Computed values

Within vdW-DF3-opt2, under hydrostatic pressure, xenotime terbium(III) phosphate is found to have a bulk modulus B of 147 GPa.
cobalt triantimonide skutterudite was studied in DFT-PBE, where its cell length a equals 9.117 Å. In experiments on CoSb3 (Im-3), a = 9.039 Å (skutterudite, 298 K).
perovskite YFO was studied in revTPSS, where its local spin moment on Fe equals 3.61 μB.
Within PBE0, ZrB12 [Fm-3m] is found to have a formation energy per atom of -0.21 eV per atom.
gamma-copper monoiodide was studied in revTPSS, where its zone-center transverse-optic mode frequency ω_TO equals 130 1/cm. Experimentally, it has a zone-centre TO phonon of 126 cm⁻¹ (zincblende, k = 0).
Within AM05, O3-VLiO2 is found to have a cell length a of 2.761 Å and a c lattice constant of 14.942 Å. In experiments on it, a = 2.83, c = 14.87 Å (O3).
Within DFT-PBE, rock-salt RbBr [Fm-3m] (remark: without LO-TO splitting) is found to have a maximum zone-center phonon frequency (no LO-TO splitting) of 76 1/cm. Experiment gives RbBr (Fm-3m) a highest zone-centre phonon of 88 cm⁻¹ (film, far-infrared transmission).
Within r2SCAN0, rutile GeO2 [P42/mnm] is found to have a calculated lowest direct bandgap of 5.43 eV. In experiments on GeO2 (P42/mnm), the band gap is 4.68 eV (rutile, 10 K, optical absorption).
Within LAK, manganese(II) aluminate spinel [Fd-3m] is found to have a V/N of 10.0 Å^3/atom.
Mg7Si4O16H2 [C2] was studied in revTPSS (remark: in the model cell's axes, which needn't be the real crystal's), where its elastic tensor component C11 equals 252 GPa, its elastic tensor component C12 equals 66.2 GPa, its elastic tensor component C13 equals 88.0 GPa, its elastic tensor component C33 equals 274 GPa, its elastic tensor component C44 equals 87.5 GPa and its elastic tensor component C66 equals 81.6 GPa.
akimotoite (MgSiO3) [R-3] was studied in r2SCANh, where its formation energy per atom equals -2.99 eV per atom. As measured, MgSiO3 (R-3) has a formation enthalpy of -1490 kJ/mol, or -3.0875 eV/atom (ilmenite, 298 K).
Cs2KMnF6 [Fm-3m] was studied in optB86b-vdW, where its cell length a equals 9.028 Å. As measured, Cs2KMnF6 (Fm-3m) has a = 9.067 Å (single crystal, single-crystal X-ray diffraction).